Simulation summary

PBEsol predicts that AlB2-type MoB₂ (at the lattice parameters of NbB₂) has a calculated band gap of 0.0 eV. In experiments on unstrained MoB2 (hexagonal, P6/mmm), the band gap is 0 eV (metallic, no gap). HSE06@PBE predicts that KO (P6₃/mmc) has a calculated band gap of 4.3 eV. PBE0@PBE predicts that PbMgSe₂ (R3̄m) has a calculated band gap of 1.7 eV. PBE predicts that B1 LaP (uniaxial [001] strain of -0.75%) has a calculated band gap of 0.0 eV. WC predicts that TaV3 (Fm-3m) has a calculated band gap of 0.0 eV. GW (G0W0 from LDA) predicts that zinc blende InP (uniaxial [001] strain of -1.5%) has a calculated band gap of 1.2 eV. Experimentally, unstrained InP (sphalerite, F-43m) has a band gap of 1.35 eV (at Γ). PBEsol gives Li2O (Fm-3m) a calculated band gap of 4.9 eV. In experiments on it, the optical gap is 6.6 eV (optical absorption). PBEsol predicts that AgReO4 (I41/a) (on the lattice of NaReO4) has a calculated band gap of 1.9 eV.